Bi2Ge2O7 (space group C2/m, No. 12) (on the lattice of Bi2Si2O7) was studied in B3PW91, where its calculated minimum vertical band gap equals 3.509 eV. As measured, unstrained InN (P63mc) has a volume of 15.39 Å³/atom (diffraction). zinc-blende indium nitride (-2.4% uniaxial strain along [111]) was studied in GGA-PBEsol, where its mean atomic volume equals 15.4 A^3/atom. SnLa2Se4 (space group C2/m, No. 12) was studied in optB88-vdW, where its mh* (harmonic average over directions) equals 0.670 m_e. Within evGW0@PBEsol, Al4S4BrClI2 (space group P1, No. 1) is found to have a calculated VBM–CBM gap of 3.82 eV.